Ca3In2Li4 (C2/m) was studied in PBEsol, where its density of states N(E) averaged over approximately EF ± 0.2 eV equals 0.439 states/eV per atom.
Ag3BaCa2O6 (C2/m) was studied in LDA, where its average volume per atom equals 14 Å³/atom.
Within r2SCAN+D3(BJ), TeO3 (P-421c) is found to have a crystal density of 6.104 g/cm^3, an average nearest-neighbor distance of 1.868 angstrom, an a of 8.916 angstrom, a lattice constant c of 4.807 angstrom and an average distance from the Te site to its 2 nearest neighbors of 1.854 angstrom. In experiments on TeO3 (α), the density is 5.08 g/cm³.
Li5O4Ru (C2/m) was studied in PBEsol+SOC, where its largest local magnetic moment (spin contribution) equals 2.134 μ_B and its highest atom-resolved orbital moment mL in absolute value equals 0.096 μ_B.
Within PET-OMat-S (machine-learned potential), Al8Cu2Ni3Rh3 (P4/mmm) is found to have a G_Hill of 65.05 GPa, a Young's modulus (Voigt–Reuss–Hill average) of 171.4 GPa, a second-order elastic constant C11 of 269.5 GPa, a second-order elastic constant C12 of 62.37 GPa, a second-order elastic constant C13 of 139.4 GPa and a second-order elastic constant C33 of 189.2 GPa.
Within GW (G₀W₀@PBEsol), rhombohedral double perovskite Ba2BiO6Ta (pressurized to 4 GPa) is found to have a strong-absorption onset (α = 10 μm⁻¹) of 4.113 eV, a reflectivity R(λ = 589 nm) of 15.06 %, a refractive index at 589 nm of 2.268, an extinction coefficient k at 589 nm of 0.000, a refractive index at 193 nm of 2.706 and an extinction coefficient k at 193 nm of 1.354.
Within HSE06, F6Mg2Pb (P-31m) is found to have an a of 5.281 angstrom, a lattice constant c of 5.255 angstrom, a crystal density of 4.838 g/cm^3 and an average nearest-neighbor distance of 2.046 angstrom.
4Hc-TaSe2 (P63mc) was studied in HSE06+D3(BJ), where its calculated energy gap equals 0.0 eV. When TaSe2 (phase not stated) is measured, the band gap is 0 eV (a metal, no gap).
Within PBEsol, Cd2Pb2Se5Sn (P-1) (pressurized to 2 GPa) is found to have an average volume per atom of 25 Å³/atom.
Within PBEsol, Al4S4Si (Cc) is found to have an average volume per atom of 20 Å³/atom.
GeLaN2O2Y (P3m1) was studied in PBEsol, where its electron band mass equals 0.53 m_0.
Ti2CuAl (Pmmm) (-1.5% biaxial strain in the (001) plane) was studied in PET-OMat-S (machine-learned potential), where its average volume per atom equals 15 Å³/atom.
post-perovskite diiron trioxide was studied in r2SCAN-L, where its calculated energy gap equals 0.0 eV. Experimentally, Fe2O3 (α) has a band gap of 2.2 eV (300 K, indirect).
Within r²SCAN, FeTa4Ti (C2/m) is found to have a density of states N(E) averaged over approximately EF ± 0.2 eV of 1.004 states/eV per atom, a DOS spin polarization near EF of -4.00 % and a largest local magnetic moment (spin contribution) of 1.550 μ_B.
C6H5BrN2 (P-1) (at 4 GPa) was studied in rVV10, where its calculated energy gap equals 1.6 eV.
Ca4Ga2GeIr4Si (I4mm) was studied in r²SCAN, where its ΔHf equals -0.8 eV atom⁻¹.
Within PBEsol, pyrite platinum dinitride (biaxial ε∥ = -0.5%, (111) plane) is found to have an electron band mass of 0.71 m_0.
Within r²SCAN, C3Cr5Ga2 (R-3m) is found to have a density of states N(E) averaged over approximately EF ± 0.2 eV of 0.946 states/eV per atom.
Co2PbV (Fm-3m) was studied in WC, where its density of states N(E) averaged over approximately EF ± 0.2 eV equals 1.150 states/eV per atom, its average Fermi velocity equals 1.382 10⁵ m/s, its DOS spin polarization near EF equals 62.08 % and its largest local magnetic moment (spin contribution) equals 1.001 μ_B.
CaHfO3 (R-3) was studied in PBEsol, where its incompressibility equals 141 GPa.
Cd3Mg2Se3Te2 (R3m) was studied in revTPSS, where its calculated min. direct gap equals 0.598 eV.
Within r²SCAN, Ga2MnPdRh2Ti2 (P-4m2) is found to have an average volume per atom of 14 Å³/atom.
Within PET-OMat-S (machine-learned potential), Se3SiYb4 (Fmmm) is found to have an average volume per atom of 23 Å³/atom.
Nb2Se3 (P21/m) (+3.6% biaxial strain in the (100) plane, other dimensions held) was studied in PBEsol, where its calculated energy gap equals 0.0 eV. As measured, unstrained Nb2Se3 (P21/m) has a band gap of 0 eV (a metal, no gap).
Within optPBE-vdW, Al2AsB2InSb4 (Imm2) is found to have an electron band mass of 0.18 m_0.
Al2CoO6Sr2 (C2/m) was studied in r²SCAN, where its ΔHf equals -2.6 eV atom⁻¹.
Within HSE06, zirconium(IV) selenide (ZrSe2) (P4/nmm) (remark: doubtful) is found to have a calculated energy gap of 0.6 eV. In the lab, ZrSe2 (1T, P-3m1) shows a band gap of 1.1 eV.
GeNi3PdSi3 (R3) was studied in LAK, where its density of states N(E) averaged over approximately EF ± 0.2 eV equals 0.341 states/eV per atom.
Within r²SCAN, CoPt2Ni3Si6 (P4mm) (-0.5% uniaxial strain along [110]) is found to have a reflectivity R(λ = 589 nm) of 51.13 %, a refractive index at 589 nm of 3.459, an extinction coefficient k at 589 nm of 2.903, a refractive index at 193 nm of 2.036 and an extinction coefficient k at 193 nm of 2.468.
Within r²SCAN, 2H-germanium (biaxial ε∥ = +4.5%, (11-20) plane) is found to have an average volume per atom of 25 Å³/atom. Experiment gives unstrained Ge (Fd-3m) a volume of 22.64 Å³/atom (298 K, diffraction).
Within r²SCAN, SnZn8 (I4/mmm) is found to have an average volume per atom of 16 Å³/atom.
InLuSn2 (P4/nmm) (applied [110]–[001] shear of +4.5%) was studied in PET-OMat-S (machine-learned potential), where its energy relative to the unstrained structure equals 2.511 meV/atom and its stress in shear equals 0.689 GPa.